DFT results

Q: What does r²SCAN give for CuO₆W₂ in No. 155?
A: The imaginary part of the interband dielectric function averaged over 800–2500 nm is 2.9, the average 700–1350 nm optical absorption per particle volume for a small spherical nanoparticle in water is 19.9 μm² per μm³ and the average 400–700 nm optical absorption per particle volume for a small spherical nanoparticle in water is 22.1 μm² per μm³.

Q: What does HSE06 give for AcNaO₂ in No. 14?
A: The calculated E_gap is 4.71 eV.

Q: What does r2SCAN, from the optical spectrum give for ClCu₃S₃Zn in No. 160?
A: The free-carrier plasma energy is 3.21 eV.

Q: What does r²SCAN give for D022 TiAl3 in I4/mmm?
A: The spectral bandwidth of optical hyperbolicity is 0.00 eV, the chroma in the L*a*b* color space is 6, the CIELAB L* is 79, the colour coordinate a* is -5, the b* component in CIE L*a*b* color space is 2 and the smallest principal value of ħω_p is 4.14 eV.

Q: What does r²SCAN give for Be₄HgSe₃Te in No. 8?
A: The D_calc is 5.49 g/cc and the energy of cohesion is 3.49 eV/atom.

Q: What does r²SCAN give for Li₂S₆Ta₃ in No. 193?
A: The elastic shear modulus is 52 GPa and the Young's modulus (Y) is 126 GPa.

Task: estimate the r²SCAN result for the (100) surface of Ba2Hg(BO3)2 in Aea2.
Answer: surface energy per unit area 0.39 J/m²

Task: estimate the r2SCAN+U result for CaBiFeTiO6 in R3.
Answer: enthalpy of formation -2.46 eV/atom

Q: What does r2SCAN+rVV10 give for Cl₅InSn₂(2 1 3) in No. 140?
A: The surface energy per unit area is 0.26 J/m².

Task: estimate the r²SCAN result for C₁₂Ta₅Ti₁₀ in No. 157.
Answer: mean atomic volume 11.3 Å^3/atom

Task: estimate the r2SCAN, from the optical spectrum result for CaTh3P4 in Pm-3m.
Answer: free-carrier plasma energy 4.17 eV

Experiment gives Se2Sn (P-3m1) a volume of 25.64 Å³/atom (diffraction).
Task: estimate the r2SCAN+rVV10 result for Se₂Sn in No. 137.
Answer: mean atomic volume 29.3 Å^3/atom

Q: What does r²SCAN give for Lu3GeS2 in C2/c?
A: The bulk modulus B is 90 GPa.

Q: What does r2SCAN+U give for Zn2Ni3O8 in R-3m?
A: The elastic shear modulus is 55 GPa and the Young's modulus (Y) is 147 GPa.

Task: estimate the r2SCAN+rVV10 result for Cl₆SnTi(202̄5) in No. 148.
Answer: surface energy per unit area 0.23 J/m²

Q: What does r2SCAN+rVV10 give for B₁₅KN₁₈ in No. 6?
A: The calculated E_gap is 4.11 eV.

Q: What does Boltzmann equation in PET-MAD, on a structure that the potential relaxed and DFT didn't give for HfSSe₂ in No. 11 (temperature: 300)?
A: The mean LTC at 300 K (phonon Boltzmann equation, machine-learned force field) is 2.56 W/m-K, the largest principal value of the lattice thermal conductivity tensor at 300 K (machine learning interatomic potential, phonon BTE) is 4.44 W/m-K, the Boltzmann-transport lattice thermal conductivity κl along the poorest-conducting direction at 300 K from a machine-learned force field is 0.29 W/m-K, the anisotropy factor κ_lat(max)/κ_lat(min) at T = 300 K from the BTE with MLIP force constants is 15.29, the κL,avg (300 K, isotopically pure, BTE, MLIP) is 2.58 W/m-K and the avg. phonon linewidth/frequency (300 K, BTE, ML potential) is 4.95 %.

Task: estimate the r2SCAN, averaged at 300 K, over all directions result for O₈SnTe₃ in No. 206.
Answer: mean hole effective mass mh* 13.07 mₑ

Task: estimate the r²SCAN result for the (10-13) surface of Zr3S2 in P63/mmc.
Answer: surface energy per unit area 1.75 J/m²

Task: estimate the r²SCAN result for As₃Sb₄Sn in No. 160.
Answer: mean atomic volume 28.3 Å^3/atom

Task: estimate the rev-vdW-DF2 result for ClSTi in No. 59.
Answer: mean atomic volume 19.4 Å^3/atom

Task: estimate the r2SCAN+rVV10 result for BeMgS₄Si in No. 82.
Answer: bulk modulus B 52 GPa

Task: estimate the r2SCAN+rVV10 result for the (102) surface of CdGa2SnP4 in I-42m.
Answer: surface energy per unit area 0.90 J/m²

Task: estimate the PBEsol+DMFT at 600 K with no U on the anions, paramagnetic, at long wavelengths result for FeO₆Pt₃ in No. 65 (double counting: following, bands: pbesol, kelvin: 600, wavelength: 633).
Answer: long-wavelength refractive index from DMFT 3.69

Q: What does HSE06 give for Ag₄CdGe₂MgTe₈ in No. 81?
A: The calculated E_gap is 0.93 eV.

Task: estimate the r2SCAN+rVV10 result for Rb6Ba2Pd in P-3m1.
Answer: D_calc 2.28 g/cc, decomposition energy (negative if stable) 22 meV per atom, energy of cohesion 1.66 eV/atom and DOS at EF 0.72 per eV per atom

Task: estimate the HSE06 result for Y2ZnGaGeAsO2 in R3m.
Answer: electron complexity factor (HSE06) 11.7, smallest principal electron effective mass (HSE06) 0.28 mₑ, HSE06 conduction-band effective mass in the heavy-mass direction 5.18 mₑ, minimum vertical separation between the two lowest conduction bands near the CBM (HSE06) 0.46 eV, assured Fermi surface complexity factor for electrons from HSE06 1.7 and assured conduction-band density of states effective mass at the HSE06 level 0.53 mₑ

Task: estimate the r2SCAN, quasi-harmonic to first order result for AlAsSi₂ in No. 156.
Answer: αV/3 at 300 K (r2SCAN) 3.6 10⁻⁶/K, mean linear CTE (300–1000 K, r2SCAN) 4.5 10⁻⁶/K, mode-averaged Grüneisen parameter at 300 K calculated with the r²SCAN functional 0.56 and (∂P/∂T)_V at 300 K (r2SCAN) 0.90 MPa/K

Q: What does r2SCAN+U give for HfNiO₇Si₂ in No. 5 (temperature: 300)?
A: The relative weight of four-phonon processes in the scattering of heat-conducting phonons at 300 K (r2SCAN+U Boltzmann transport) is 20.0 % and the phonon mean free path at 50% cumulative lattice thermal conductivity at 300 K (BTE, r2SCAN+U) is 22.4 nm.

Task: estimate the r²SCAN result for Be3Si2O7 in P21.
Answer: calculated E_gap 6.81 eV

Q: What does r2SCAN+rVV10 give for GeSiB23As23 in P3m1?
A: The elastic shear modulus is 131 GPa and the Young's modulus (Y) is 300 GPa.

Q: What does r²SCAN give for KAgZn2As2Se6 in I222?
A: The D_calc is 4.76 g/cc, the decomposition energy (negative if stable) is 23 meV per atom and the energy of cohesion is 2.86 eV/atom.